Computed values

According to r2SCAN, Mo₂As₂O (space group R3̄m, No. 166) (+1.5% uniaxial strain along [0001]) has an average DOS within approximately ±0.2 eV of the Fermi level of 0.691 states/eV per atom, a ΔE vs. the undeformed cell of 2.420 meV/atom and a uniaxial stress (+ tensile, − compressive) of 2.567 GPa.
According to r2SCAN, ErCoAgB₂ (space group I4̄m2, No. 119) (remark: doubtful: it includes the strain energy of another functional's geometry) has an E_form of 0.0 eV/atom.
According to TPSS, face-centered cubic Pt has a mean atomic volume of 15 Å³/atom. When it is measured, the volume is 15.09 Å³/atom (diffraction).
According to PET-OMAD-S (machine-learned potential), Os₂CdZn₄Ga (space group R3̄m, No. 166) has an E_form of 0.3 eV/atom.
According to GFN1-xTB (tight binding), SnSi₅C₆ (space group Pm, No. 6) (-0.75% biaxial strain in the (001) plane) has a mean atomic volume of 11 Å³/atom.
According to PBEsol, Al2B2N3As (space group Amm2) has a theoretical density of 3.273 g/cm³, a mean NN distance of 1.631 Å, a cell parameter a of 2.886 Å, a unit cell dimension b of 7.281 Å, a c lattice constant of 9.296 Å and a ⟨d⟩ from the As site to its 2 NNs of 2.158 Å.
According to PBE, rock-salt CaO (space group Fm-3m) (at 9 GPa) has a calculated E_g of 3.6 eV. In experiments on CaO (rock-salt, Fm-3m) at ambient pressure, the band gap is 7.09 eV.
At the PBEsol level, double perovskite Cs₂AgAsCl₆ (+2.4% uniaxial strain along [001]) shows a ΔE vs. the undeformed cell of 2.201 meV/atom and a uniaxial stress (+ tensile, − compressive) of 1.016 GPa.
According to PBEsol, Zr₄CP₄ (space group I4/mmm, No. 139) (+1.5% biaxial strain in the (001) plane, other dimensions held) has a ΔE vs. the undeformed cell of 8.249 meV/atom and a mean in-plane normal stress in the tension-positive convention of 3.624 GPa.
According to PBEsol, NaSn₂As₂ (space group R3̄m, No. 166) has a cell parameter a of 3.998 Å, a c lattice constant of 27.48 Å, a theoretical density of 5.371 g/cm³, a mean NN distance of 2.761 Å, a smallest first-neighbour distance of sodium of 3.073 Å and a longest center-to-vertex distance in the Na coordination polyhedron of 3.073 Å. When it is measured, a = 4.004, c = 27.594 Å (trigonal layered, SnAs bilayers, hexagonal setting, powder XRD).
At the PET-OMat-S (machine-learned potential) level, ZrTi2N3 (space group Cmcm) shows a mean atomic volume of 11 Å³/atom.
According to rev-vdW-DF2, Ti (space group P6/mmm, No. 191) (at 2 GPa) (remark: doubtful: the average over energy may be far from the value at the Fermi level itself, and can even change the other way) has an average DOS within approximately ±0.2 eV of the Fermi level of 0.983 states/eV per atom.
According to PBEsol, Nb8CN7 (space group C2/m) has an average DOS within approximately ±0.4 eV of the Fermi level of 0.271 states/eV per atom.
According to PBEsol, Y₂ScInN₄ (space group C2/m, No. 12) (-2.4% uniaxial strain along [001]) has a longest center-to-vertex distance in the In coordination polyhedron of 2.377 Å and an average Poisson strain of 0.637 %.
According to LDA, Mn₂FePt₉ (space group P4/mmm, No. 123) has a magnetization M of 1.1 μB per atom.
According to GFN1-xTB (tight binding), MoSSe (space group P3m1) (remark: doubtful: it relaxed to a cell whose proportions differ from the given one's by over 8%) has a mean atomic volume of 19 Å³/atom.